Calculated properties

TaSbO4 in Pna21, no spin
functional: DFT-HSE06
calculated smallest direct gap: 4.18 eV
ρ_calc: 7.43 g/cm³
measured: TaSbO4 (stibiotantalite, Pna21): density 7.53 g/cm³; TaSbO4 (Pna21): band gap 3.7 eV (powder, diffuse reflectance)

pentalead tetraoxide sulphate (Pb5O4(SO4)) in P21/c
functional: DFT-HSE06
calculated smallest direct gap: 3.56 eV
ρ_calc: 7.51 g/cm³
formation energy with respect to competing phases: -5 meV/atom
measured: density 8.15 g/cm³